PET-OMAD-S (machine-learned potential) run on PdPt₃Ge₄ (space group No. 6), +2.25% equibiaxial strain in (010) finished: atomic volume = 16.3 A^3/atom
PET-OMat-S (machine-learned potential) run on ScTaO₄ (space group No. 65), pressurized to 15 GPa finished: atomic volume = 11.4 A^3/atom
PBEsol run on Fe₃CoMn₂ (space group No. 156) finished: atomic volume = 10.0 A^3/atom
PBE run on BiVO₄ (space group No. 115), pressurized to 10 GPa finished: atomic volume = 11.3 A^3/atom [experiment: BiVO4 (Pbcn) at ambient pressure: volume 13.46 Å³/atom (diffraction)]
PBE+D3(BJ) run on InAlAsSb (space group R3m) finished: atomic volume = 29.1 A^3/atom
PET-MAD-S 1.6 (machine-learned potential) run on W3Re (space group P2/m) finished: atomic volume = 15.6 A^3/atom
PBEsol run on Cu₂AsBr (space group No. 156), +3% axial strain in the [11-20] direction finished: atomic volume = 19.9 A^3/atom
r2SCAN run on Ta₂NbN₃ (space group No. 143), -0.8% axial strain in the [11-20] direction finished: atomic volume = 11.4 A^3/atom
SevenNet-l3i5 (machine-learned potential) run on ScBi₂AlO₆ (space group No. 146) finished: atomic volume = 13.4 A^3/atom
SevenNet-0 (machine-learned potential) run on Li₂PbGeS₄ (space group No. 82), -2% equibiaxial strain in (001) finished: atomic volume = 24.2 A^3/atom
LDA run on ordered GaP₀.₅As₀.₅ (space group No. 6), +2.4% equibiaxial strain in (010) finished: atomic volume = 21.6 A^3/atom
PET-OMat-S (machine-learned potential) run on WC-type TaC (space group No. 187) finished: atomic volume = 11.6 A^3/atom [experiment: TaC (Fm-3m): volume 11.04 Å³/atom (diffraction)]
PBE run on Te (space group No. 51) finished: atomic volume = 32.6 A^3/atom [experiment: Te (P3121): volume 33.99 Å³/atom (diffraction)]
PBE run on Hf5NbN6 (space group C2/m) finished: atomic volume = 11.5 A^3/atom
MACE-MPA-0 (machine-learned potential) run on ordered ZnS₀.₅Se₀.₅ (space group No. 115) finished: atomic volume = 21.9 A^3/atom
CHGNet 0.3.0 (machine-learned potential) run on ordered Ta₀.₅Nb₀.₅SF₂ (space group No. 123), -2% axial strain in the [100] direction (remark: doubtful: the cell isn't fully relaxed) finished: atomic volume = 20.1 A^3/atom
PW91 run on InTe₂ (space group No. 164) finished: atomic volume = 31.5 A^3/atom
MEAM (force field) run on MnCo₄Ni₃ (space group No. 115), +1.6% equibiaxial strain in (100) finished: atomic volume = 11.3 A^3/atom
rev-vdW-DF2 run on YSc2N3 (space group I4/mmm), +0.8% biaxial strain in the (001) plane finished: atomic volume = 12.7 A^3/atom
EAM (force field) run on body-centered cubic Nb, pressurized to 8 GPa finished: atomic volume = 17.3 A^3/atom [experiment: Nb (Im-3m) at ambient pressure: volume 18.56 Å³/atom (diffraction)]
PET-OMat-S (machine-learned potential) run on Ti2Nb2VN5 (space group I4mm) finished: atomic volume = 10.1 A^3/atom
SevenNet-l3i5 (machine-learned potential) run on Pd₂Au₃Ag (space group No. 12), +1% equibiaxial strain in (001) finished: atomic volume = 17.3 A^3/atom
PET-OMat-S (machine-learned potential) run on CoCu₃ (space group No. 65) finished: atomic volume = 11.6 A^3/atom
EAM (force field) run on FePt₃ (space group No. 123), +1.5% equibiaxial strain in (001) finished: atomic volume = 14.0 A^3/atom [experiment: unstrained FePt3 (Pm-3m): volume 14.42 Å³/atom (diffraction)]